| Formula | Symmetry | Theory | V/N [Å^3/atom] | experiment |
|---|---|---|---|---|
| NaCaInBr₆ | P3̄1c | r²SCAN+rVV10 | 31 | - |
| LaRhIn₂ | Cmcm | r²SCAN | 23 | volume 22.85 Å³/atom (diffraction) |
| SrCa₁₄Y | Amm2 | r²SCAN | 43 | - |
| half-Heusler HfIrAs | - | r²SCAN | 19 | - |
| LiYAuGa | F-43m | r²SCAN | 18 | - |
| HgN3 | P21/c | r²SCAN+rVV10 | 16 | - |
| Ca₃Pd₈In | R3m | r²SCAN | 18 | - |
| PbZrBr6 | C2/m | r²SCAN+rVV10 | 33 | - |